When KIrS2 in R3m, rhombohedral (uniaxial strain ε = +1.5% along [0001]) is calculated with PBEsol+SOC, the strain energy is 1.131 meV atom⁻¹ and the uniaxial normal stress (compression negative) is 1.213 GPa.
We ran PBEsol on Zr4AlC2P in P-6m2, hexagonal and found that its DOS near EF (about ±0.2 eV) is 0.462 states/eV per atom, its Voigt–Reuss–Hill shear modulus is 98.18 GPa, its E_Hill is 241.6 GPa, its elastic constant C11 is 271.1 GPa, its elastic constant C12 is 81.14 GPa and its elastic constant C13 is 95.21 GPa.
We ran MEAM (force field) on Mn5Ni in P-62m, hexagonal and found that its compression modulus is 141 GPa.
When BaCa5HfO8 in Immm, orthorhombic is calculated with HLE17, the conduction-band effective mass is 0.86 m_0.
We ran HSEsol on InGa2P3 in I-4m2, tetragonal and found that its calculated bandgap is 2.0 eV.
We ran PBEsol on AlB3P3As in Pm, monoclinic and found that its compression modulus is 129 GPa.
When y-YDS is calculated with r²SCAN, the average electronic part of the relative permittivity is 3.099 and the orientationally averaged refractive index in the long-wavelength limit is 1.760. In experiments on Y2Si2O7 (phase not stated), the refractive index is 1.744 (at 589 nm, greatest principal value).
When Mg2HgZn2Se5 in R3m (+1% uniaxial strain along [11-20]) is calculated with HSE06, the lowest zone-centre optic mode frequency (negative when imaginary) is 23.93 cm^-1.
When BeZn3SeTe2S in Pmm2 is calculated with PBEsol (remark: doubtful), the total (electronic + ionic) dielectric constant is 10.
When Cu2ZnBr4 in P-42m, tetragonal (under an applied pressure of 3 GPa) is calculated with GFN1-xTB (tight binding), the volume is 24 Å³ per atom.
We ran PET-OMat-S (machine-learned potential) on Ti3FeAl4 in P4/mmm, tetragonal (fixed Mn3FeAl4 cell) (remark: doubtful: it relaxed to a cell whose proportions differ from the given one's by over 8%; without LO-TO splitting) and found that its top zone-centre optical mode is 427 cm^-1.
We ran r²SCAN on PdNiIn2 in Fm-3m, cubic and found that its heat of formation is -0.3 eV atom⁻¹.
We ran TM on Cd2SeTe in I-42d and found that its volume is 31 Å³ per atom.
We ran PBEsol on V6CN2 in P312, trigonal and found that its volume is 10 Å³ per atom.
When ReMo2S3Se2Te in Cm, monoclinic is calculated with rVV10, the heat of formation is -0.5 eV atom⁻¹.
We ran PBEsol on ordered Hf0.5Ti0.5O2 in P2/c, monoclinic (fixed HfZrO4 cell) and found that its calculated bandgap is 2.6 eV. Experiment gives Hf0.5Ti0.5O2 (orthorhombic, Pbcn) an optical gap of 3.42 eV (film, annealed, indirect allowed transition, XPS Hf:Ti 0.38:0.62, optical absorption).
When In2TiCl6 in C2/m is calculated with r²SCAN+rVV10, the heat of formation is -1.5 eV atom⁻¹.
When InAl2PBi2 in P3m1, trigonal is calculated with PET-MAD-S 1.6 (machine-learned potential), the Voigt–Reuss–Hill shear modulus is 23.78 GPa, the E_Hill is 61.39 GPa, the elastic constant C11 is 78.14 GPa, the elastic constant C12 is 31.88 GPa, the elastic constant C13 is 30.99 GPa and the elastic constant C33 is 97.94 GPa.
When PtAg5 in P-6m2, hexagonal is calculated with r²SCAN-L, the DOS near EF (about ±0.2 eV) is 0.328 states/eV per atom.
We ran r²SCAN-L on Cd2AsI in I-42d, tetragonal and found that its volume is 34 Å³ per atom.
We ran PBEsol on scandium oxysulfide in P-3m1, trigonal and found that its volume is 13 Å³ per atom. Experimentally, Sc2O2S (P63/mmc) has a volume of 13.43 Å³/atom (diffraction).
We ran r²SCAN on ordered K3CuI0.5Br1.5 in C2, monoclinic and found that its conduction-band effective mass is 0.91 m_0.
We ran PBEsol on CaLaPdAg in F-43m (remark: without LO-TO splitting) and found that its top zone-centre optical mode is 176 cm^-1.
When Ba2SrCaTa2O9 in P-3m1, trigonal is calculated with LDA (remark: doubtful: it includes the strain energy of another functional's geometry), the heat of formation is -3.4 eV atom⁻¹.